## C6H4ClNO2 (P1), at 2 GPa
DFT (LDA) results
mean atomic volume: 9 Å3/atom
experiment: C6H4ClNO2 (P1) at ambient pressure: volume 11.08 Å³/atom (90 K, diffraction)

## γ-CuBr (F-43m)
DFT-r2SCAN results
mean atomic volume: 23 Å3/atom
experiment: volume 23.03 Å³/atom (diffraction)

## K2Cd (No. 191)
DFT-PBEsol results
mean atomic volume: 41 Å3/atom

## CsInMo2O8 (No. 164), +2.4% uniaxial strain parallel to [11-20]
DFT-HSE06 results
mean atomic volume: 21 Å3/atom

## V2CSb (No. 194)
DFT-HSE06 results
mean atomic volume: 13 Å3/atom

## SrCdS2O8 (No. 148)
SevenNet-l3i5 (machine-learned potential) results
mean atomic volume: 13 Å3/atom

## In2Al5As4Sb3 (No. 160)
DFT-r2SCAN results
mean atomic volume: 27 Å3/atom

## Zr2Ir2InAl (No. 187)
AM05 results
mean atomic volume: 17 Å3/atom

## C13H11Br2N2Sb (No. 8), under biaxial strain of +1.6% in the (001) plane
DFT-HSE06 results
mean atomic volume: 15 Å3/atom
experiment: unstrained C13H11Br2N2Sb (Cm): volume 12.23 Å³/atom (120 K, diffraction)

## Ga4NP3 (No. 156), +1% uniaxial strain parallel to [1-100]
MACE-MPA-0 (machine-learned potential) results
mean atomic volume: 19 Å3/atom

## V2Mn3CoSn2 (No. 160)
DFT-PBEsol results
mean atomic volume: 13 Å3/atom

## La3O8 (P-62m)
DFT-r2SCAN results
mean atomic volume: 18 Å3/atom

## TiSn2Pt2Se10 (No. 156), +2.4% uniaxial strain parallel to [1-100]
rev-vdW-DF2 results
mean atomic volume: 23 Å3/atom

## Sr2Ag2CoO2Se2 (No. 139)
DFT-PBEsol results
mean atomic volume: 17 Å3/atom

## CdZrN2 (No. 141), +0.5% uniaxial strain parallel to [001]
DFT-r2SCAN results
mean atomic volume: 13 Å3/atom

## Sc6Zn5Si (No. 65)
DFT-r2SCAN results
mean atomic volume: 18 Å3/atom

## LiNbIrAl (P-42m), -0.8% biaxial strain in the (100) plane
HSEsol results
mean atomic volume: 14 Å3/atom

## Ni3Zn3Ga2 (No. 47)
MACE-MPA-0 (machine-learned potential) results
mean atomic volume: 13 Å3/atom

## C34H44 (No. 2), at p = 1.5 GPa
HSE06+D3 results
mean atomic volume: 8 Å3/atom
experiment: C34H44 (P-1) at ambient pressure: volume 8.63 Å³/atom (223 K, diffraction)

## EuAgAl3 (No. 107)
DFT-PBEsol results
mean atomic volume: 20 Å3/atom

## PbZnTe2 (No. 123)
MACE-MPA-0 (machine-learned potential) results
mean atomic volume: 30 Å3/atom

## SnGePb10 (P3m1)
DFT-PBEsol results
mean atomic volume: 39 Å3/atom

## Hg4ZnSeTe4 (No. 8)
PET-MAD-S 1.6 (machine-learned potential) results
mean atomic volume: 33 Å3/atom

## Yb2AgAuIn4 (No. 38)
DFT-PBEsol results
mean atomic volume: 23 Å3/atom

## TaTi5Pt2 (No. 115)
PET-OMat-S (machine-learned potential) results
mean atomic volume: 16 Å3/atom

## TaTiRu2 (No. 51), under biaxial strain of +1.5% in the (010) plane
DFT-PBEsol results
mean atomic volume: 15 Å3/atom

## Ge13SiC2 (Cm), -1% uniaxial strain along [001]
DFT-PBEsol results
mean atomic volume: 19 Å3/atom

## Fe7Co5PdNi (No. 99)
EAM (force field) results
remark: doubtful: it relaxed to a cell whose proportions differ from the given one's by over 8%
mean atomic volume: 12 Å3/atom

## chalcopyrite copper aluminum diselenide
SevenNet-l3i5 (machine-learned potential) results
mean atomic volume: 22 Å3/atom
experiment: volume 21.54 Å³/atom (diffraction)

## Be3HgS4 (P-43m)
DFT-HSE06 results
mean atomic volume: 17 Å3/atom

## In4AsSb3 (Pmm2)
DFT-r2SCAN results
mean atomic volume: 33 Å3/atom

## HfTiGe2O8 (No. 82)
DFT-r2SCAN results
mean atomic volume: 10 Å3/atom